Simulation summary

## ordered Cd0.4Zn0.6S [#160], (11-20) facet, 4.0 Å thick film
DFT-PBE results
ionization potential: 6.11 eV

## SnGeSSe3 [#8], free-standing 2D crystal, 2-layer stack
revPBE+D3(BJ) results
remark: doubtful
ionization potential: 5.89 eV

## rock-salt ytterbium monosulfide, (001) facet, 11.3 Å thick film
DFT (r2SCAN) results
remark: 4f levels left out
ionization potential: 5.08 eV

## WSSe [Cm], sheet, 1 layer
LAK results
remark: doubtful
ionization potential: 5.95 eV

## NbVO5 [#8], (010) facet, 3.7 Å thick film
DFT (LDA) results
ionization potential: 7.02 eV

## lithium niobite [#194], (11-20) facet, 5.7 Å thick film
DFT-PBE results
ionization potential: 2.89 eV

## rock-salt sodium bromide, (001) facet, 9.1 Å thick film
DFT (r2SCAN) results
ionization potential: 6.73 eV

## titanium dioxide [#62], (001) facet, 9.0 Å thick film
DFT-PBEsol results
ionization potential: 6.64 eV
lab value: TiO2 (P42/mnm): ionisation energy = 7.36 eV (single crystal, (001) face, photoelectron spectroscopy)

## ordered Si0.5Ge0.5 [#164], (11-20) facet, H-terminated 9.9 Å slab
DFT (r2SCAN) results
ionization potential: 4.74 eV

## SrAl2Si2 [P-3m1], (11-20) surface, 8.4 Å film
DFT-PBE results
ionization potential: 3.65 eV

## SnGeSi [#12], (100) facet, H-terminated 12.4 Å slab
DFT-PBE results
ionization potential: 4.46 eV

## Sc2TaNbO8 [#65], (010) facet, 10.4 Å thick film
DFT-PBE results
ionization potential: 7.03 eV